With MACE-MPA-0 (machine-learned potential), we obtain for the ordered In$_{0.8}$Ga$_{0.2}$Sb(100) surface in Imm2, #44 (slab thickness = 6.8 Å) a surface energy of 0.40 J/m².
Calculations on the neutral point defect $\mathrm{V_{Pt}}$ in Li$_2$PtOsO$_6$ in R$\bar{3}$, #148 (40-atom cell, μ$_i$ = μ$_i$(pure element)) with DFT-PBE (remark: doubtful) yield a formation energy of 1.05 eV.
With LAK, we obtain for the neutral point defect $\mathrm{C_{i}}$ in NbMoRu$_6$ in P4/mmm, #123 (32-atom simulation cell, +2% equibiaxial strain parallel to (001)) a density of states within about 0.4 eV of the Fermi level of 0.867 states/eV per atom.
With DFT (LDA), we obtain for lacunar spinel Mo$_4$GaSe$_8$ (remark: doubtful) a density of states within about 0.4 eV of the Fermi level of 0.387 states/eV per atom.
Calculations on the B2 ruthenium monoaluminide(110) surface in Pm$\bar{3}$m, #221 (slab thickness = 8.5 Å) with DFT (r2SCAN) yield a density of states within about 0.2 eV of the Fermi level of 0.818 states/eV per atom.
Calculations on the point defect $\mathrm{Ga_{Zn}}$ (site 1 of 4) in MgZn$_2$O$_3$ in P3m1, #156 (8.33% Ga doping) with DFT-PBE yield a lattice constant a of 3.303 Å, a lattice constant c of 15.72 Å, a mean distance from the doped site to its 4 nearest neighbours of 1.911 Å and a change in volume per atom of 0.748 %.
Calculations on Ta$_2$NbGe$_6$ in C222, #21 with DFT-PBE yield a calculated band gap of 0.00 eV.
Calculations on the PtSn$_4$(001) surface in Ccce, #68 (slab thickness = 6.4 Å) with DFT (r2SCAN) yield a surface energy of 0.62 J/m².
Calculations on the (001) face of Cu1 Mg1 O2 in I4₁/amd (4.5 Å film) with DFT (LDA) yield a surface energy of 0.64 J/m².
With DFT-PBEsol, we obtain for the neutral point defect $\mathrm{V_{F}}$ in Rb$_2$PdAgF$_6$ in I4/mmm, #139 (30-atom cell, μ$_i$ = μ$_i$(pure element)) a formation energy of 2.69 eV.
Calculations on the neutral point defect $\mathrm{V_{Ga}}$ (site 1 of 2) in ordered In$_{0.5}$Ga$_{1.5}$NAs in Amm2, #38 (cell size N$_{atoms}$ = 32) with DFT-PBE yield a density of states within about 0.4 eV of the Fermi level of 0.147 states/eV per atom.
Calculations on a neutral O vacancy (site 3 of 4) in Y2TaNbO8 in C2 (24-atom cell, from the pure elements) with DFT-PBE yield a formation energy of 6.25 eV.
With DFT-PBEsol, we obtain for Ti-site vanadium (site 1 of 2) in HfWTi$_2$O$_8$ in Pmm2, #25 (substitution level 1/4) a lattice constant a of 3.923 Å, a lattice constant b of 6.192 Å, a lattice constant c of 8.907 Å, a mean distance from the doped site to its 5 nearest neighbours of 1.926 Å and a change in volume per atom of 4.405 %.
Calculations on the Sn$_4$Ge$_3$(001) surface in C2/m, #12 (slab thickness = 12.1 Å) with DFT (LDA) yield a work function of 4.36 eV.
With DFT (r2SCAN), we obtain for CsMgCl$_3$ (caesium magnesium chloride) in P6$_3$/mmc, #194 a lattice constant a of 7.288 Å and a lattice constant c of 6.162 Å. Experiment gives it a = 7.269, c = 6.187 Å.
With DFT-PBEsol, we obtain for a sheet of BiP$_2$V$_3$C$_6$ a mean distance to the nearest neighbour of 1.901 Å, a height between the outermost atoms of 3.769 Å, a lattice constant a of 5.384 Å, a mean distance from Bi to its 3 nearest neighbours of 2.357 Å and a mean distance from P to its 3 nearest neighbours of 1.853 Å.